DFT results

* trigonal YAlO3 [P3m1], pressure: 4 GPa: PBEsol calculated smallest valence-to-conduction band gap at the same k-point 3.286 eV
* trigonal Pt2SnS3Se3 [P3m1], +1.5% strain along [11-20], no Poisson relaxation: GLLB-SC calculated smallest valence-to-conduction band gap at the same k-point 1.157 eV
* rhombohedral Si5P6O25 [R-3]: PBE calculated smallest valence-to-conduction band gap at the same k-point 5.614 eV
* calcite-type AlBO3 [R-3c]: r2SCAN calculated smallest valence-to-conduction band gap at the same k-point 6.921 eV
* monoclinic GaScN2 [C2/m]: mBJ calculated smallest valence-to-conduction band gap at the same k-point 2.869 eV
* ZrHf2S2Se4, sheet, uniaxially strained in-plane by +2.25%, normal to a shortest lattice vector: optB86b-vdW calculated smallest valence-to-conduction band gap at the same k-point 1.310 eV
* rhombohedral MoSnLiNaO6 [R3]: mBJ calculated smallest valence-to-conduction band gap at the same k-point 3.192 eV
* monoclinic In2Cd3SiO8 [Cm], biaxially strained by +2% in the (100) plane, cell otherwise fixed: r2SCAN calculated smallest valence-to-conduction band gap at the same k-point 1.045 eV
* monoclinic VTa3N4O4 [Cm], at the lattice parameters of Ta3NbN4O4: LDA+U calculated smallest valence-to-conduction band gap at the same k-point 1.605 eV
* In3GaN4 [Pm], +3% uniaxial strain along [010]: HSEsol calculated smallest valence-to-conduction band gap at the same k-point 0.963 eV
* HgZnSe2 [P63mc], on the lattice of HgZnS2: PBE0 calculated smallest valence-to-conduction band gap at the same k-point 1.515 eV
* tetragonal GeO2 [P4_2/mnm], at the lattice parameters of TiO2: r²SCAN0 calculated smallest valence-to-conduction band gap at the same k-point 3.568 eV [measured: unstrained GeO2 (rutile, P42/mnm): band gap = 4.6 eV]
* 3R-GaSe, biaxial ε_∥ = +1.6%, (0001) plane: HSE06@PBE (remark: doubtful: the step to a band edge, which was taken from another method's bands, may not hold here) calculated smallest valence-to-conduction band gap at the same k-point 0.861 eV [measured: unstrained GaSe (R3m): band gap = 2.0 eV]
* stishovite (SiO2) [P4_2/mnm], pressure: 6 GPa: GW (G₀W₀@PBE) calculated smallest valence-to-conduction band gap at the same k-point 8.152 eV [measured: SiO2 (P42/mnm) at ambient pressure: optical gap = 8.75 eV (single crystal, 290 K, optical absorption threshold)]
* orthorhombic Ge3Si [Pmn2_1], +1.5% strain along [001], no Poisson relaxation: GFN1-xTB (tight binding) (remark: doubtful: the gap is so narrow that the bands may be crossed or inverted) calculated smallest valence-to-conduction band gap at the same k-point 0.233 eV
* rhombohedral Sn2Cd2SSe3 [R3m]: HSE06 calculated smallest valence-to-conduction band gap at the same k-point 0.826 eV